crystal; symmetry; case; experiment; method; result
monoclinic MnGeS2; No. 12; under biaxial strain of -1.5% in the (001) plane, other dimensions fixed; -; WC; largest single-site spin moment (m_max) 4.093 μB
α-quartz silica; -; +2% strain applied along the [1-100] axis; -; CHGNet 0.3.0+D3(BJ) (machine-learned potential); "elastic strain energy 1.009 meV per atom; uniaxial stress σ (positive in tension) 1.252 GPa"
RuCoPdNi; Pmmm; -1.5% biaxial strain in the (001) plane; -; DFT (PBEsol); magnetization M 1.0 μB/atom
trigonal In2Ga3AlAs6; No. 156; -; -; SevenNet-0 (machine-learned potential); "polycrystalline shear modulus in the Voigt-Reuss-Hill approximation 20.64 GPa; polycrystalline Young's modulus (Hill) 54.49 GPa; elastic tensor component C11 82.10 GPa; elastic tensor component C12 38.41 GPa; elastic tensor component C13 30.33 GPa; elastic tensor component C33 92.20 GPa"
orthorhombic MnNiSSe; No. 26; uniaxially strained by +1% along [100], zero transverse strain; -; DFT (PBEsol); magnetization M 0.8 μB/atom
Sr2ZrHfO6; Amm2; at 4 GPa; -; HSE06@PBE; calculated bandgap energy 5.4 eV
rhombohedral ordered Mg0.5Zn0.5O; No. 166; R-3m ordered phase, 50% dissimilar pairs; -; rigid-ion Morse (force field); mean atomic volume 9 Å3/atom
Ga4AlPAs4; R3m; -; -; SevenNet-0 (machine-learned potential); enthalpy of formation -0.4 eV per atom
W2MoS6; -; two-dimensional crystal, both in-plane lattice constants changed by +1%; -; DFT (PBEsol); effective mass of electrons 0.35 m0
ZnWO4; P2/c; -1% uniaxial strain along [010]; "ZnWO4 (wolframite, P2/c): a = 4.68, b = 5.712, c = 4.933 Å (powder x-ray diffraction, on the paper's own axes); unstrained ZnWO4 (sanmartinite, P2/c): density 7.872 g/cm³ (X-ray density)"; DFT (PBE); "lattice parameter a 4.752 Å; b-axis length 5.760 Å; c lattice constant 4.993 Å; density 7.612 g/cm^3; average distance from each atom to its closest neighbor 1.893 Å; minimum first-shell distance around Zn 2.064 Å"
tetragonal WSi2; I4/mmm; -; -; rSCAN; average DOS within approximately ±0.2 eV of the Fermi level 0.068 states/eV per atom
CsAg3O2; P-3m1; -0.8% biaxial strain in the (0001) plane; -; DFT (PBEsol); "elastic strain energy 0.605 meV per atom; mean in-plane stress (negative in compression) -0.428 GPa"
orthorhombic TaOS; No. 31; -; -; DFT (PBEsol); enthalpy of formation -1.7 eV per atom
W2S3Se; P3m1; -; -; GFN1-xTB (tight binding); mean atomic volume 17 Å3/atom
tetragonal NaGaS2; No. 122; -; -; PET-MAD-S 1.6 (machine-learned potential); enthalpy of formation -1.2 eV per atom
monoclinic ordered InGa0.5Al0.5O3; No. 8; -; -; SevenNet-0 (machine-learned potential); mean atomic volume 12 Å3/atom